First-principles data

compound & space group & system & method & volume [Å3/atom] & observed \\
\hline
α-ZrSi & Pnma & -1.5% biaxial strain in the (010) plane & PET-OMAD-S (machine-learned potential) & 17.0 & unstrained ZrSi (Pnma): volume = 17.41 Å³/atom (diffraction) \\
Ba2CoWO6 & #225 & +0.75% biaxial strain in the (001) plane & PET-OMat-S (machine-learned potential) & 14.0 & unstrained Ba2CoWO6 (Fm-3m): volume = 13.33 Å³/atom (diffraction) \\
Pd8PI & #81 & +2% uniaxial strain along [110] & PET-MAD-S 1.6 (machine-learned potential) & 16.4 & - \\
NiAgCu2 & #3 & +3% biaxial strain in the (001) plane & EAM (force field) & 13.7 & - \\
In2GaAlSe6 & #146 & +0.75% uniaxial strain along [0001] & SevenNet-l3i5 (machine-learned potential) & 24.3 & - \\
PbSiGe2 & #156 & -0.8% biaxial strain in the (0001) plane & PET-OMAD-S (machine-learned potential) & 25.8 & - \\
crednerite CuMnO2 & - & - & PBEsol & 11.3 & volume = 11.38 Å³/atom (diffraction) \\
Ca2TiPtO6 & #12 & +1% biaxial strain in the (010) plane & MACE-MPA-0+D3(BJ) (machine-learned potential) & 11.5 & - \\
CuFeW2O8 & #15 & - & PBE+U & 11.6 & - \\
Mg4CuGaO6 & #10 & - & SevenNet-l3i5 (machine-learned potential) & 9.9 & - \\
Sc2InAlO6 & P-6m2 & - & PBEsol & 11.6 & - \\
SnZrGe2Se8 & #25 & - & PBE+D3(BJ) & 24.0 & - \\
Li4MoCrO8 & #38 & -1.6% uniaxial strain along [010] & PBEsol & 11.1 & - \\
germanium(II) sulfide & #186 & - & LDA & 23.3 & GeS (Pnma): volume = 20.54 Å³/atom (diffraction) \\
TaNbN2 & #25 & at 5 GPa & LDA & 10.4 & - \\
NiIBr & #160 & - & LDA & 24.6 & - \\
bridgmanite (magnesium metasilicate) & - & - & rigid-ion Morse (force field) & 8.7 & volume = 8.13 Å³/atom (diffraction) \\
Fe5Pt2Ni3 & #10 & at 12 GPa & PET-OMat-S (machine-learned potential) & 11.1 & - \\
diindium monoxide & #224 & - & PBE & 22.4 & - \\
NbWMo2Se8 & #44 & +1.5% biaxial strain in the (010) plane & PBE+D3(BJ) & 20.5 & - \\
Nb4TaVC2N4 & Cm & -1% uniaxial strain along [100] & r2SCAN & 10.6 & - \\
α-quartz silicon(IV) oxide & #154 & - & WC & 13.0 & volume = 12.57 Å³/atom (diffraction) \\
cubic caesium lead bromide & - & -1.6% uniaxial strain along [111] & MACE-MPA-0 (machine-learned potential) & 43.3 & unstrained CsPbBr3 (Pm-3m): volume = 40.45 Å³/atom (diffraction) \\
Zr2Nb4C3N3 & #156 & +2.4% biaxial strain in the (10-10) plane & SevenNet-0 (machine-learned potential) & 11.9 & - \\